Calculated properties

Experiment gives TiBaO3 (R3m) a volume of 12.84 Å³/atom (diffraction). rhombohedral TiBaO$_{3}$ was studied in PBEsol+U, where its volume equals 13 Å³/atom.